{"compound": "KZn2BO3Cl2", "space_group": "R32", "system": "+1.5% biaxial strain in the (0001) plane", "method": "r2SCAN", "wavenumber of the lowest-lying optical phonon at the Brillouin zone centre (negative if imaginary) [cm-1]": 45.49}
{"compound": "Co2CdGe2", "space_group": "C2/m", "method": "PBEsol+DMFT", "largest paramagnetic-state d-shell local moment at long times [μ_B]": 0.232, "max. d-shell μ_inst [μ_B]": 1.366, "quasiparticle mass enhancement": 1.498}
{"compound": "Sn2TaSe4Te2", "space_group": "P3m1", "method": "r2SCAN+D3(BJ)", "density ρ [g/cc]": 6.830, "average nearest-neighbor distance [Å]": 2.723, "a-axis lattice constant [Å]": 3.793, "c [Å]": 19.31, "mean distance between the tin site and the 6 closest atoms [Å]": 2.752}
{"compound": "In2BiSbSe4", "space_group": "P2/m", "method": "LDA", "remark": "without LO-TO splitting", "maximum zone-center phonon frequency (no LO-TO splitting) [cm-1]": 138}
{"compound": "TaPdS2", "space_group": "P-6m2", "method": "HSE06", "remark": "without LO-TO splitting", "maximum zone-center phonon frequency (no LO-TO splitting) [cm-1]": 488}
{"compound": "Ba3CaSe4", "space_group": "P4/mmm", "system": "-3% uniaxial strain along [110]", "method": "LDA", "calculated bandgap energy [eV]": 1.65}
{"compound": "In4N3As", "space_group": "P3m1", "system": "-1.2% uniaxial strain along [0001]", "method": "PBEsol", "remark": "doubtful: the k-mesh, or the interpolation on it, may be too coarse; without LO-TO splitting", "maximum zone-center phonon frequency (no LO-TO splitting) [cm-1]": 535}
{"compound": "BaSi2", "space_group": "P4332", "measured": "BaSi2 (Pnma): bulk modulus = 27.94 GPa (powder, high-pressure X-ray diffraction)", "method": "r2SCAN", "compression modulus [GPa]": 57}
{"compound": "MgZrIrRh", "space_group": "F-43m", "system": "on the lattice of MgTiIrRh", "method": "HSE06", "calculated bandgap energy [eV]": 0.00}
{"compound": "In5P4Sb", "space_group": "Cm", "system": "+2% uniaxial strain along [100]", "method": "Hartree-Fock", "strain energy [meV/atom]": 4.161, "longitudinal stress in uniaxial tension (+) or compression (−) [GPa]": 2.361}
{"compound": "ScCo2Sn", "space_group": "Fm-3m", "measured": "a = 6.188 Å (diffraction)", "method": "r2SCAN", "a-axis lattice constant [Å]": 6.178, "density ρ [g/cc]": 7.929, "average nearest-neighbor distance [Å]": 2.675, "shortest Sc nearest-neighbour distance [Å]": 2.675, "distance from Sc to its farthest first-shell neighbor [Å]": 2.675}
{"compound": "KAgAcScSe4", "space_group": "P2/m", "method": "PBEsol", "compression modulus [GPa]": 48}
{"compound": "LaYTl2Te3S", "space_group": "Pm", "method": "PBEsol", "remark": "doubtful", "static dielectric constant ε_0": 20.9}
{"compound": "Ta3TiC2Sn2", "space_group": "P3m1", "method": "PBEsol", "formation energy from the elements [eV per atom]": -0.55}
{"compound": "TaNbRh4Al6", "space_group": "I4/mmm", "method": "LDA", "density of states N(E) averaged over approximately E_F ± 0.4 eV [states/eV per atom]": 0.363}
{"compound": "TaVGa", "space_group": "Imma", "system": "+1% biaxial strain in the (100) plane", "method": "r2SCAN", "distance from V to its farthest first-shell neighbor [Å]": 2.546, "strain along the (100) plane normal [%]": -0.867}
{"compound": "Cr6N", "space_group": "P-31m", "method": "PBEsol", "wavenumber of the lowest-lying optical phonon at the Brillouin zone centre (negative if imaginary) [cm-1]": 117.4}
{"compound": "ZnSc4P4S", "space_group": "R3m", "method": "DD-PBE0", "calculated bandgap energy [eV]": 2.16}
{"compound": "CaPdF6", "space_group": "Fm-3m", "method": "HSE06", "wavenumber of the lowest-lying optical phonon at the Brillouin zone centre (negative if imaginary) [cm-1]": -41.30}
{"compound": "BaSr3SbBr5", "space_group": "Imm2", "system": "-2.4% biaxial strain in the (010) plane, other dimensions held", "method": "PBEsol", "wavenumber of the lowest-lying optical phonon at the Brillouin zone centre (negative if imaginary) [cm-1]": 32.95}
{"compound": "In2GaN3", "space_group": "P-3m1", "system": "at 20 GPa", "method": "PET-MAD-S 1.6 (machine-learned potential)", "direction-averaged lattice contribution to the thermal conductivity at 300 K [W m-1 K-1]": 15.38, "κ_L (⊥ c, 300 K) [W m-1 K-1]": 14.14, "c-axis lattice thermal conductivity at 300 K [W m-1 K-1]": 17.84, "Tr(κ_L)/3 at 300 K with zero isotopic mass variance [W m-1 K-1]": 15.44}
{"compound": "ScGe2BiSe5", "space_group": "P3m1", "method": "r2SCAN", "density of states N(E) averaged over approximately E_F ± 0.2 eV [states/eV per atom]": 0.203}
{"compound": "Mg2CdO3", "space_group": "P4/nmm", "method": "LAK", "calculated lowest direct bandgap [eV]": 2.390}
{"compound": "K2PbZnF6", "space_group": "Fm-3m", "method": "PET-MAD-S 1.6+D3(BJ) (machine-learned potential)", "remark": "doubtful: the cell is unstable against strain in DFT", "elastic tensor component C11 [GPa]": 119.8, "elastic tensor component C12 [GPa]": 29.98, "elastic tensor component C44 [GPa]": -4.43}
{"compound": "SnPbSi2Te6", "space_group": "P312", "method": "BEEF-vdW", "mean atomic volume [Å³ per atom]": 36.1}
{"compound": "Ag2Cu2TiTe4", "space_group": "I-42m", "system": "-1.5% biaxial strain in the (001) plane", "method": "r2SCAN0", "mean atomic volume [Å³ per atom]": 26.4}
{"compound": "alpha-SnS", "measured": "band gap = 1.11 eV (orthorhombic, single crystal, 77 K, indirect, optical absorption)", "method": "CAM-B3LYP", "calculated bandgap energy [eV]": 3.89}
{"compound": "Mg4Zn3Ga", "space_group": "P4/mmm", "method": "PBEsol", "formation energy from the elements [eV per atom]": -0.08}
{"compound": "TiNbMo6", "space_group": "Amm2", "method": "PET-OMAD-S (machine-learned potential)", "compression modulus [GPa]": 223}
{"compound": "Pb3Ge7", "space_group": "R3m", "method": "r2SCAN", "mean atomic volume [Å³ per atom]": 27.6}
{"compound": "Mg3CdO4", "space_group": "P3m1", "method": "PBEsol", "remark": "doubtful", "mean electronic dielectric constant ε_∞": 3.766, "n_∞ (orientational average)": 1.940}
{"compound": "WPd3", "space_group": "P63/mmc", "system": "on the lattice of WRh3", "method": "PBEsol", "density of states N(E) averaged over approximately E_F ± 0.2 eV [states/eV per atom]": 0.813}